Formula	Symmetry	System	Method	Remark	Calculated electronic band gap [eV]	measured
rock salt ZnO	-	(0 0 1) surface, 4.3 Å thick film	HSE06@PBE	-	2.53	bulk ZnO (wurtzite, P63mc): band gap = 3.2 eV
Al2CTe	-	(11-20)-oriented film, about 7 Å thick, orientation given in the ordered crystal's axes, with selenium in place of the outermost tellurium	hybrid DFT (HSE06)	-	1.65	-
CoNiSi4	C2/m	(100) surface, 6.2 Å film	r2SCAN+rVV10	-	0.00	-
Ga2Ge2O7	C2/c	(001) surface, 4.6 Å film	HSE06@PBE	-	4.47	-
Al2PAs	#160	(11-20) surface, 5.9 Å thick film	revPBE	-	0.34	-
Sb2SeTe2	#8	-	rev-vdW-DF2	doubtful: the gap is so narrow that the bands may be crossed or inverted	0.12	Sb2SeTe2 (R-3m): band gap = 0.34 eV (296 K, optical transmission)
α-HfNBr	-	2D sheet, number of layers: 2	HSE06@PBE	-	3.35	-
ilmenite-type MgSiO3	-	-	RPBE	-	6.02	MgSiO3 (enstatite, Pbca): band gap = 8.8 eV (300 K, normal-incidence specular reflectance)
W3GeSi5	#42	(0 1 0) surface, 13.7 Å thick film	DFT (LDA)	-	0.00	-
Ag3In	#187	(11-20) surface, 9.2 Å thick film	DFT-PBE	-	0.00	-
w-AlN	-	-	HSE03	-	5.16	band gap = 6.3 eV (wurtzite, 298 K)
Sn2Si3Ge5	#8	-	rSCAN	-	0.30	-